Simulation summary

According to r2SCAN+rVV10, SrSn₂Br₆·5H₂O in C2/c, no. 15 has a bulk/shear modulus ratio of 2.14, a compressional wave velocity of 2.85 km/s, a shear wave velocity of 1.53 km/s, a v_m of 1.70 km/s, a Debye temperature of 200 K and a κ_ph,min of 0.51 W/(m·K).
According to r2SCAN meta-GGA, TiRu3Al2 in P4/mmm (remark: metallic, and in good metals electrons carry most of the heat) has a bulk/shear modulus ratio of 1.99, a compressional wave velocity of 6.75 km/s, a shear wave velocity of 3.70 km/s, a v_m of 4.13 km/s, a Debye temperature of 514 K and a κ_ph,min of 1.4 W/(m·K).
At the r2SCAN meta-GGA level, In₃Ga₂ in P4/mbm, no. 127 (remark: metallic, and in good metals electrons carry most of the heat) shows a bulk/shear modulus ratio of 6.63, a compressional wave velocity of 2.82 km/s, a shear wave velocity of 1.00 km/s, a v_m of 1.14 km/s, a Debye temperature of 118 K and a κ_ph,min of 0.33 W/(m·K).
At the r2SCAN+rVV10 level, Ba₂Ni₂Rh in R3̄m, no. 166 (remark: metallic, and in good metals electrons carry most of the heat) shows a bulk/shear modulus ratio of 2.94, a compressional wave velocity of 2.94 km/s, a shear wave velocity of 1.42 km/s, a v_m of 1.60 km/s, a Debye temperature of 156 K and a κ_ph,min of 0.35 W/(m·K).
At the r2SCAN meta-GGA level, Y₂CuSi₃ in P6/mmm, no. 191 (remark: metallic, and in good metals electrons carry most of the heat) shows a bulk/shear modulus ratio of 1.38, a compressional wave velocity of 6.58 km/s, a shear wave velocity of 4.00 km/s, a v_m of 4.42 km/s, a Debye temperature of 495 K and a κ_ph,min of 1.2 W/(m·K).
According to r2SCAN meta-GGA, Sr2Pd2Ga in Fdd2 (remark: metallic, and in good metals electrons carry most of the heat) has a bulk/shear modulus ratio of 2.30, a compressional wave velocity of 3.71 km/s, a shear wave velocity of 1.94 km/s, a v_m of 2.17 km/s, a Debye temperature of 224 K and a κ_ph,min of 0.50 W/(m·K).
At the r2SCAN meta-GGA level, Mn2Pt9Al in P4/mmm (remark: metallic, and in good metals electrons carry most of the heat) shows a bulk/shear modulus ratio of 2.62, a compressional wave velocity of 4.47 km/s, a shear wave velocity of 2.25 km/s, a v_m of 2.52 km/s, a Debye temperature of 305 K and a κ_ph,min of 0.83 W/(m·K).
According to r2SCAN+rVV10, AgSbTe2 in R-3m (remark: metallic, and in good metals electrons carry most of the heat) has a bulk/shear modulus ratio of 2.71, a compressional wave velocity of 3.44 km/s, a shear wave velocity of 1.71 km/s, a v_m of 1.92 km/s, a Debye temperature of 188 K and a κ_ph,min of 0.42 W/(m·K). Experimentally, AgSbTe2 (alloy, Fm-3m) has a longitudinal speed of sound of 2.758 km/s (97% dense, ultrasonic pulse-echo), a transverse speed of sound of 1.629 km/s (97% dense, ultrasonic pulse-echo) and a mean speed of sound of 1.804 km/s (97% dense, Debye average of ultrasonic longitudinal and transverse speeds).
At the r2SCAN meta-GGA level, barium fluorogermanate in R3̄m, no. 166 shows a bulk/shear modulus ratio of 3.05, a compressional wave velocity of 3.87 km/s, a shear wave velocity of 1.85 km/s, a v_m of 2.08 km/s, a Debye temperature of 256 K and a κ_ph,min of 0.72 W/(m·K).
According to r2SCAN meta-GGA, BaMg₂Ag in Cmcm, no. 63 (remark: metallic, and in good metals electrons carry most of the heat) has a bulk/shear modulus ratio of 1.72, a compressional wave velocity of 3.39 km/s, a shear wave velocity of 1.94 km/s, a v_m of 2.16 km/s, a Debye temperature of 208 K and a κ_ph,min of 0.42 W/(m·K).
According to r2SCAN meta-GGA, Nd₂Ti₄O₁₁ in C2/c, no. 15 has a bulk/shear modulus ratio of 2.22, a compressional wave velocity of 6.84 km/s, a shear wave velocity of 3.63 km/s, a v_m of 4.06 km/s, a Debye temperature of 524 K and a κ_ph,min of 1.5 W/(m·K).
At the r2SCAN+U level, V₂MoSiO₆ in P1, no. 1 shows a bulk/shear modulus ratio of 2.21, a compressional wave velocity of 8.13 km/s, a shear wave velocity of 4.32 km/s, a v_m of 4.83 km/s, a Debye temperature of 667 K and a κ_ph,min of 2.0 W/(m·K).
According to r2SCAN+U, SrCaCrNbO6 in Pc has a bulk/shear modulus ratio of 1.80, a compressional wave velocity of 7.78 km/s, a shear wave velocity of 4.40 km/s, a v_m of 4.89 km/s, a Debye temperature of 638 K and a κ_ph,min of 1.8 W/(m·K).
At the r2SCAN meta-GGA level, CaLaPd8B2 in P6/mmm (remark: metallic, and in good metals electrons carry most of the heat) shows a bulk/shear modulus ratio of 2.50, a compressional wave velocity of 4.91 km/s, a shear wave velocity of 2.51 km/s, a v_m of 2.81 km/s, a Debye temperature of 331 K and a κ_ph,min of 0.86 W/(m·K).
At the r2SCAN meta-GGA level, La4Ir3 in I-43d (remark: metallic, and in good metals electrons carry most of the heat) shows a bulk/shear modulus ratio of 3.73, a compressional wave velocity of 3.09 km/s, a shear wave velocity of 1.37 km/s, a v_m of 1.55 km/s, a Debye temperature of 156 K and a κ_ph,min of 0.37 W/(m·K).
At the r2SCAN meta-GGA level, ScHfZrCu in P4mm, no. 99 (remark: metallic, and in good metals electrons carry most of the heat) shows a bulk/shear modulus ratio of 1.97, a compressional wave velocity of 4.39 km/s, a shear wave velocity of 2.42 km/s, a v_m of 2.69 km/s, a Debye temperature of 294 K and a κ_ph,min of 0.69 W/(m·K).
According to r2SCAN meta-GGA, YAg₂Al₂ in P4/nmm, no. 129 (remark: metallic, and in good metals electrons carry most of the heat) has a bulk/shear modulus ratio of 2.95, a compressional wave velocity of 4.69 km/s, a shear wave velocity of 2.27 km/s, a v_m of 2.55 km/s, a Debye temperature of 281 K and a κ_ph,min of 0.70 W/(m·K).
According to r2SCAN meta-GGA, Fe₂PtO in C2, no. 5 (remark: metallic, and in good metals electrons carry most of the heat) has a bulk/shear modulus ratio of 3.18, a compressional wave velocity of 4.54 km/s, a shear wave velocity of 2.14 km/s, a v_m of 2.40 km/s, a Debye temperature of 300 K and a κ_ph,min of 0.86 W/(m·K).
According to r2SCAN meta-GGA, Ba₂RuPtGa₆ in R3̄m, no. 166 (remark: metallic, and in good metals electrons carry most of the heat) has a bulk/shear modulus ratio of 2.06, a compressional wave velocity of 4.19 km/s, a shear wave velocity of 2.27 km/s, a v_m of 2.54 km/s, a Debye temperature of 268 K and a κ_ph,min of 0.61 W/(m·K).
At the r2SCAN meta-GGA level, CaMg2Pt in Pnma (remark: metallic, and in good metals electrons carry most of the heat) shows a bulk/shear modulus ratio of 2.35, a compressional wave velocity of 4.23 km/s, a shear wave velocity of 2.20 km/s, a v_m of 2.47 km/s, a Debye temperature of 261 K and a κ_ph,min of 0.61 W/(m·K).
According to r2SCAN meta-GGA, YIn₄ in Imma, no. 74 (remark: metallic, and in good metals electrons carry most of the heat) has a bulk/shear modulus ratio of 3.03, a compressional wave velocity of 3.32 km/s, a shear wave velocity of 1.59 km/s, a v_m of 1.79 km/s, a Debye temperature of 182 K and a κ_ph,min of 0.42 W/(m·K).
According to r2SCAN meta-GGA, Ti₄VRu₃ in Pmmm, no. 47 (remark: metallic, and in good metals electrons carry most of the heat) has a bulk/shear modulus ratio of 1.94, a compressional wave velocity of 6.55 km/s, a shear wave velocity of 3.62 km/s, a v_m of 4.03 km/s, a Debye temperature of 490 K and a κ_ph,min of 1.3 W/(m·K).
At the r2SCAN+rVV10 level, Ag₂MnP₂S₆ in C2/c, no. 15 shows a bulk/shear modulus ratio of 2.37, a compressional wave velocity of 4.14 km/s, a shear wave velocity of 2.15 km/s, a v_m of 2.41 km/s, a Debye temperature of 262 K and a κ_ph,min of 0.63 W/(m·K).
According to r2SCAN meta-GGA, WNi₈ in I4/mmm, no. 139 (remark: metallic, and in good metals electrons carry most of the heat) has a bulk/shear modulus ratio of 2.40, a compressional wave velocity of 5.84 km/s, a shear wave velocity of 3.02 km/s, a v_m of 3.38 km/s, a Debye temperature of 454 K and a κ_ph,min of 1.3 W/(m·K).
According to r2SCAN meta-GGA, Ni₇Si₃ in C2/m, no. 12 (remark: metallic, and in good metals electrons carry most of the heat) has a bulk/shear modulus ratio of 2.83, a compressional wave velocity of 6.42 km/s, a shear wave velocity of 3.15 km/s, a v_m of 3.53 km/s, a Debye temperature of 479 K and a κ_ph,min of 1.5 W/(m·K).
According to r2SCAN+U, CaNiRhO₄ in C2/c, no. 15 has a bulk/shear modulus ratio of 2.67, a compressional wave velocity of 5.84 km/s, a shear wave velocity of 2.92 km/s, a v_m of 3.27 km/s, a Debye temperature of 432 K and a κ_ph,min of 1.3 W/(m·K).
At the r2SCAN+U level, MgNiF₆ in R3̄, no. 148 shows a bulk/shear modulus ratio of 1.14, a compressional wave velocity of 5.14 km/s, a shear wave velocity of 3.27 km/s, a v_m of 3.59 km/s, a Debye temperature of 481 K and a κ_ph,min of 1.3 W/(m·K).
At the r2SCAN meta-GGA level, CaCoIrGe₂ in I4̄m2, no. 119 (remark: metallic, and in good metals electrons carry most of the heat) shows a bulk/shear modulus ratio of 1.58, a compressional wave velocity of 4.83 km/s, a shear wave velocity of 2.83 km/s, a v_m of 3.14 km/s, a Debye temperature of 363 K and a κ_ph,min of 0.88 W/(m·K).
At the r2SCAN meta-GGA level, Li₃B₅O₈(OH)₂ in P4₁2₁2, no. 92 shows a bulk/shear modulus ratio of 1.95, a compressional wave velocity of 7.46 km/s, a shear wave velocity of 4.11 km/s, a v_m of 4.58 km/s, a Debye temperature of 670 K and a κ_ph,min of 2.1 W/(m·K).
At the r2SCAN+rVV10 level, SrC₁₈ in P6̄2m, no. 189 (remark: metallic, and in good metals electrons carry most of the heat) shows a bulk/shear modulus ratio of 1.47, a compressional wave velocity of 10.2 km/s, a shear wave velocity of 6.10 km/s, a v_m of 6.75 km/s, a Debye temperature of 943 K and a κ_ph,min of 2.7 W/(m·K).
At the r2SCAN meta-GGA level, YCoNiSi₂ in I4̄m2, no. 119 (remark: metallic, and in good metals electrons carry most of the heat) shows a bulk/shear modulus ratio of 1.51, a compressional wave velocity of 6.77 km/s, a shear wave velocity of 4.01 km/s, a v_m of 4.44 km/s, a Debye temperature of 539 K and a κ_ph,min of 1.4 W/(m·K).
According to r2SCAN+U, NiCr₃(SO₄)₆ in R3, no. 146 has a bulk/shear modulus ratio of 1.49, a compressional wave velocity of 6.10 km/s, a shear wave velocity of 3.63 km/s, a v_m of 4.02 km/s, a Debye temperature of 517 K and a κ_ph,min of 1.4 W/(m·K).